Formula	Symmetry	Case	lab value	Theory	Remark	Result
Cd<sub>3</sub>MgSe<sub>4</sub>	R3m, #160	-	-	DFT-HSE06	-	density ρ 4.963 g cm⁻³; mean nearest-neighbor separation 2.628 Å; cell length a 4.313 Å; unit-cell parameter c 42.20 Å; average distance from the Mg site to its 4 nearest neighbors 2.600 Å
Li<sub>3</sub>NbV<sub>2</sub>Co<sub>3</sub>Al<sub>3</sub>	Imm2, #44	-	-	DFT-r2SCAN	doubtful	electron band mass 0.47 mₑ
InCu<sub>3</sub>	P-6m2, #187	-	-	HISS+SOC	doubtful	density of states N(E) averaged over approximately E<sub>F</sub> ± 0.2 eV 0.202 states/eV per atom
Sr2PAt	R-3m	-	-	DFT-PBEsol	-	calculated bandgap energy 1.54 eV
Li2S	Pnma	-1.5% biaxial strain in the (100) plane, other dimensions held	-	DD-r²SCANH	-	calculated smallest valence-to-conduction band gap at the same k-point 6.194 eV
Ba3Ca3Bi2SbH3	R32	at 2 GPa	-	DFT-HSE06	-	ΔV/V<sub>0</sub> -5.522 %
ZrTiAg	I4mm, #107	-2% uniaxial strain along [100]	-	DFT-PBEsol	without LO-TO splitting	highest Γ-point phonon frequency 245 cm-1
Mg3CdO4	P-6m2	-	-	DFT-PBEsol	-	minimum optical phonon frequency ω<sub>min</sub> at the Γ point (imaginary modes negative) 110.3 cm-1; average electronic part of the relative permittivity 3.657; direction-averaged n(0) 1.912
Ni<sub>2</sub>B	I4/mcm, #140	+1.2% uniaxial strain along [001]	unstrained Ni2B (I4/mcm): volume 8.82 Å³/atom (diffraction)	HISS	-	average volume per atom 8.4 Å3/atom
V<sub>2</sub>W<sub>3</sub>CN<sub>4</sub>	P3m1, #156	-	-	DFT-PBEsol	-	density of states N(E) averaged over approximately E<sub>F</sub> ± 0.2 eV 0.394 states/eV per atom; polycrystalline shear modulus in the Voigt-Reuss-Hill approximation 246.6 GPa; Young's modulus (Voigt–Reuss–Hill average) 608.8 GPa; elastic constant C<sub>11</sub> 713.9 GPa; elastic constant C<sub>12</sub> 184.7 GPa; elastic constant C<sub>13</sub> 195.2 GPa
Ag<sub>2</sub>InGaSSe<sub>3</sub>	P1, #1	-	-	DFT-PBEsol	-	polycrystalline shear modulus in the Voigt-Reuss-Hill approximation 16.50 GPa; Young's modulus (Voigt–Reuss–Hill average) 44.84 GPa; highest Γ-point phonon frequency of the simulation cell 319.6 cm-1; mixing energy relative to Ag<sub>2</sub>In<sub>2</sub>SSe<sub>3</sub> and Ag<sub>2</sub>Ga<sub>2</sub>SSe<sub>3</sub> in the C2 structure 0.868 meV atom⁻¹; ν (Hill average) 0.359; longitudinal wave speed c<sub>L</sub> in a polycrystal 3.658 km/s
Mn<sub>2</sub>FeCoAl<sub>8</sub>	I4/mmm, #139	-	-	PET-OMat-S (machine-learned potential)	-	formation energy from the elements -0.32 eV/atom
BaSeO3	P21/m	-	-	DFT-HSE06	-	calculated smallest valence-to-conduction band gap at the same k-point 5.299 eV
SrSnF<sub>6</sub>	P312, #149	-	-	MS2	doubtful: it includes the strain energy of another functional's geometry	formation energy from the elements -3.01 eV/atom
Sr<sub>2</sub>SeTe	P4/nmm, #129	-	-	DFT-r2SCAN	-	calculated bandgap energy 2.37 eV
BaLaZn<sub>2</sub>In<sub>2</sub>	P-3m1, #164	-	-	r²SCAN-L	-	density of states N(E) averaged over approximately E<sub>F</sub> ± 0.4 eV 0.484 states/eV per atom
ZrPtGa	P63/mmc	-	-	DFT-PBEsol	-	density of states N(E) averaged over approximately E<sub>F</sub> ± 0.2 eV 0.545 states/eV per atom
Sr<sub>2</sub>CdH<sub>6</sub>	Fm-3m, #225	on the lattice of Ba2CdH6	-	evGW0@r²SCAN	-	calculated smallest valence-to-conduction band gap at the same k-point 2.990 eV
Rh2CuGa	Fm-3m	-	-	DFT-HSE06	-	minimum optical phonon frequency ω<sub>min</sub> at the Γ point (imaginary modes negative) 185.1 cm-1
HfVTi<sub>2</sub>N<sub>4</sub>	Pmm2, #25	-	-	DFT-PBEsol	-	formation energy from the elements -1.62 eV/atom
spinel CdAl<sub>2</sub>O<sub>4</sub>	-	+1.5% shear strain between [110] and [001]	-	MACE-MPA-0 (machine-learned potential)	-	strain-induced change in total energy 0.809 meV atom⁻¹; shear stress τ 1.598 GPa
RuPdGa2	P4/mmm	-	-	DFT-PBEsol	doubtful	mean carrier speed at the Fermi energy 5.405 10⁵ m/s
BeCd<sub>3</sub>TeSe<sub>3</sub>	R3m, #160	-	-	MS2	doubtful: it includes the strain energy of another functional's geometry	mixing energy relative to BeCd<sub>3</sub>Se<sub>4</sub> and BeCd<sub>3</sub>Te<sub>4</sub> in the P-43m structure 12.63 meV atom⁻¹
ZrTiC2	Pmmn	-	-	rev-vdW-DF2	-	average volume per atom 11.5 Å3/atom